Formula	Space group	Case	Functional	Remark	Result	measured
AlAgCoTi	P4mm	-	PET-OMat-S (machine-learned potential)	-	mean atomic volume 14.6 Å^3/atom	-
Rh3Y2Si	R-3m	neutral interstitial B atom, 24-atom supercell	HISS	-	D(E) averaged from about 0.4 eV below to about 0.4 eV above E_F 0.319 states/eV per atom	-
alpha-PbO2-type tin dioxide	-	(110) surface, d_slab = 3.7 Å	r2SCAN+D3(BJ)-ATM	-	calculated band-gap energy 2.28 eV	SnO2 (Pbcn): band gap 3.74 eV (film, optical transmission)
HfIrCoAl	F-43m	(110) surface, 4.3 Å film	LDA	-	magnetic moment 0.00 μB per atom	-
Hg2ZnSTe2	Cm	Se substituting for Te (site 2 of 4), 1 in 12	r²SCAN	-	energy of substitution -0.39 eV	-
GeSbSe	C2/m	-	HSEsol	-	calculated lowest direct bandgap 1.138 eV	-
AuSrSi	P-6m2	Li substitutional on Au, 1-in-8 replacement	r2SCAN+SOC	-	D(E) averaged from about 0.4 eV below to about 0.4 eV above E_F 0.491 states/eV per atom	-
Ni2HfSi2	I4/mmm	Mo substitutional on Ni, 1-in-10 replacement	r²SCAN	-	length of lattice vector a 3.749 Å; cell length c 9.748 Å; average bond length at the dopant site (4 nearest neighbors) 2.368 Å; ΔV_atom/V_atom 2.671 %	-
Ta2PtPd4	C2/m	(100) surface, 8.9 Å film	GGA-PBEsol	-	γ_surf 2.37 J/m^2	-
W5As4	-	(110) film, about 14 Å thick, with Sb for the outermost As	GGA-PBEsol	-	electron work function 4.35 eV	-
Mo2WGe4Si2	Fmm2	C substitutional on Ge (next to 4 Ge, 2 Mo, 1 Si and 3 W), 8.33% C substitution	GGA-PBEsol	-	D(E) averaged from about 0.4 eV below to about 0.4 eV above E_F 0.267 states/eV per atom	-
InAl3As3Bi	Cm	-	GGA-PBEsol	-	mean atomic volume 26.3 Å^3/atom	-
Al5RhLa	P4/mmm	neutral interstitial H atom, 28-atom supercell	GGA-PBEsol	-	D(E) averaged from about 0.4 eV below to about 0.4 eV above E_F 0.316 states/eV per atom	-
Sc4InAl3N8	R3m	-	HSE	-	E_f -1.42 eV/atom	-
HfSc3C2S2	P3m1	(11-20) surface, d_slab = 8.5 Å	HISS	doubtful: it includes the strain energy of another functional's geometry	γ_surf 2.07 J/m^2	-
MnZnY2O6	C2/m	neutral O self-interstitial, 40-atom supercell	MS-PBEl	-	calculated widest band gap in the vicinity of the Fermi level 0.980 eV; calculated highest occupied to lowest unoccupied eigenvalue gap 0.980 eV	-